PET-MAD-S 1.6 (machine-learned potential) predicts that V2Se5 (I4/mmm, tetragonal) (at a pressure of 4 GPa) has a volume of 31.0 Å^3/atom.
DFT (PBE) predicts that Fe2MoB4 (Immm, orthorhombic) has a volume of 8.3 Å^3/atom. As measured, it has a volume of 8.47 Å³/atom (diffraction).